[PET-MAD-S 1.6 (machine-learned potential)] CoB [Pnma]: volume per atom = 8 A^3/atom [measured: volume = 7.86 Å³/atom (diffraction)]
[DFT-PBEsol] intermetallic WPt5 [P4/mmm]: volume per atom = 15 A^3/atom
[EAM (force field)] intermetallic Ni2Cu [P2/m]: volume per atom = 11 A^3/atom
[DFT-r2SCAN] RuCrSb2 [Pmc21]: volume per atom = 19 A^3/atom
[DFT-PBEsol] CrPt7 [I4/mmm]: volume per atom = 15 A^3/atom
[DFT-HSE06] zirconium platinum nickel germanide Zr3Pt2NiGe3 [P3m1], -1% biaxial strain parallel to (11-20): volume per atom = 18 A^3/atom
[DFT-HSE06] chalcopyrite CuBS2, +1.6% biaxial strain parallel to (100): volume per atom = 14 A^3/atom
[DFT-r2SCAN] lithium aluminum gallium oxide Li4AlGa3O8 [P1]: volume per atom = 11 A^3/atom
[SevenNet-l3i5 (machine-learned potential)] InPF6 [R-3] (remark: doubtful): volume per atom = 16 A^3/atom
[DFT-r2SCAN] Cd2Ag4SiGeS8 [Pm], -2% biaxial strain parallel to (001): volume per atom = 22 A^3/atom
[DFT-r2SCAN] palladium silicide Pd3Si4 [R-3m]: volume per atom = 16 A^3/atom
[DFT-r2SCAN] barium silver gold oxide Ba4AgAuO6 [Cmcm], at 10 GPa: volume per atom = 17 A^3/atom [measured: Ba4AgAuO6 (Cmcm) at ambient pressure: volume = 18.22 Å³/atom (diffraction)]
[PET-MAD-S 1.6 (machine-learned potential)] La4PSe3 [I4/mmm], +2.25% biaxial strain parallel to (001): volume per atom = 29 A^3/atom
[DFT-PBEsol] intermetallic BaSr4Sc [Amm2]: volume per atom = 46 A^3/atom
[DFT-PBEsol] intermetallic Hf6TiMnPd4 [I4mm] (remark: not the ground state): volume per atom = 18 A^3/atom
[DFT-r2SCAN] CoAgSn6 [R-3]: volume per atom = 24 A^3/atom